GGA-PBE run on SrCoO2 (P3121, no. 152) finished: net moment = 0.75 μB/atom
PET-OMat-S (machine-learned potential) run on FeNi5Ga2N2 (I4/mmm, no. 139) finished: energy of formation = -0.17 eV/atom
r²SCAN run on SnSSe (C2/m, no. 12), freestanding sheet, 2 layers finished: ionization energy = 6.40 eV
GGA-PBEsol run on Ni3Fe (Pmmn), (100) surface, 4.0 Å film finished: work function = 5.07 eV
r2SCAN+rVV10 run on ordered W0.5Mo0.5S2 (Cm, no. 8), freestanding sheet, 2 layers (remark: doubtful) finished: electron affinity = 4.24 eV
GGA-PBEsol run on ordered In0.6Al0.4P(11-20) surface (R3m, no. 160), 4.0 Å film finished: electron affinity = 3.75 eV
GGA-PBEsol run on WSe2, neutral Se on the W site in a sheet, 36-atom cell finished: electron affinity = 4.53 eV
rev-vdW-DF2 run on AsN (Cmc21, no. 36) finished: theoretical band gap = 1.26 eV
revPBE+D3(BJ) run on SnS2, substitutional Se impurity at the S site in a sheet, 1 in 24 finished: theoretical widest gap near the Fermi level = 1.620 eV, theoretical gap between filled and empty levels = 1.620 eV
r²SCAN run on HfSSe (P21/m, no. 11), freestanding sheet, 1 layer finished: ionization energy = 6.10 eV
GGA-PBE run on scheelite LaNbO4(001) surface, 8.8 Å film finished: electron affinity = 3.01 eV
PBE+D3(BJ) run on HfTiCl8 (P2), V substituting for Ti, 1 in 4 finished: substitution energy = 2.36 eV
GGA-PBEsol run on ordered Cd0.5Zn0.5Te (P3m1, no. 156), neutral Cd vacancy, 36-atom cell, from the pure elements finished: defect formation energy = 2.06 eV
PBE0@PBE run on rock salt KCl(001) surface (Fm-3m, no. 225), 15.6 Å film finished: theoretical smallest direct gap = 7.050 eV; vs expt.: bulk KCl (Fm-3m): band gap = 8.5 eV
LDA run on InGaAl2O6 (R3, no. 146) finished: theoretical band gap = 2.97 eV
GGA-PBE run on Ti2CN (R-3m), (11-20) surface, 7.6 Å film finished: work function = 3.64 eV
GGA-PBE run on Zr2SnGeO8 (Immm, no. 71) finished: mean electron mass = 0.39 m_e
PBE+D3(BJ) run on ZrSnS2Se2 (Pm, no. 6), substitutional P impurity at the Se site (next to 2 Sn and 1 Zr), 1 in 8 finished: lattice constant a = 5.733 Å, lattice constant b = 3.709 Å, lattice constant c = 6.633 Å, mean distance from the doped site to its 3 nearest neighbours = 2.637 Å, change in volume per atom = -1.578 %
RPBE+D3 run on NaAlSi(100) surface (P4/nmm, no. 129), 6.1 Å film finished: work function = 3.69 eV
PET-MAD-S 1.6+D3(BJ) (machine-learned potential) run on ZrTe5 (Cmcm), sheet, 3 layers finished: cleavage energy = 0.29 J/m2
rVV10 run on Mo3CrS4Se4 (P3m1, no. 156), substitutional Ta impurity at the Mo site (next to 6 S), 1 in 9 finished: substitution energy = -0.73 eV
SCAN run on GaAl3N2As2 (R3m), S substituting for N (next to 3 Al and 1 Ga), 1 in 8 (remark: doubtful: it includes the strain energy of another functional's geometry) finished: substitution energy = -0.58 eV
RPBE run on Ni3Ga, (111) thin film, about 8 Å thick, with Al for the outermost Ga finished: work function = 4.46 eV
GGA-PBE run on NiAs-type TiAs(11-20) surface, 7.2 Å film (remark: doubtful: it includes the strain energy of another functional's geometry) finished: surface energy = 1.30 J/m2
r2SCAN+D3(BJ) run on In3GaSe4 (Pm), sheet, 2 layers (remark: doubtful) finished: ionization energy = 6.00 eV
GGA-PBEsol run on RuWO5 (Amm2) finished: lowest optical phonon at the zone centre (negative if imaginary) = 69.58 cm⁻¹
GGA-PBEsol run on LiAgBiNbO6 (R3, no. 146) finished: volume = 12.1 Å³/atom
r2SCAN+rVV10 run on SnGe3 (R3m) finished: density of states within about 0.2 eV of the Fermi level = 0.036 states/eV per atom
r²SCAN run on trigonal Cs3Sb2Br9, substitutional Ge impurity at the Sb site, 1 in 4 finished: substitution energy = 0.72 eV
optB88-vdW run on HfZrS2Te2 (Pm, no. 6) (remark: doubtful: it includes the strain energy of another functional's geometry) finished: energy of formation = -1.35 eV/atom
r2SCANh run on W3MoSe8 (Pmm2), Te substituting for Se (site 2 of 4), 1 in 16 finished: theoretical widest gap near the Fermi level = 1.368 eV, theoretical gap between filled and empty levels = 1.368 eV
GGA-PBEsol run on ordered W0.5Mo0.5Si2 (P2, no. 3), substitutional Re impurity at the W site (site 2 of 2), 1 in 6 finished: lattice constant a = 4.578 Å, lattice constant b = 6.590 Å, lattice constant c = 7.916 Å, mean distance from the doped site to its 10 nearest neighbours = 2.613 Å, change in volume per atom = -0.112 %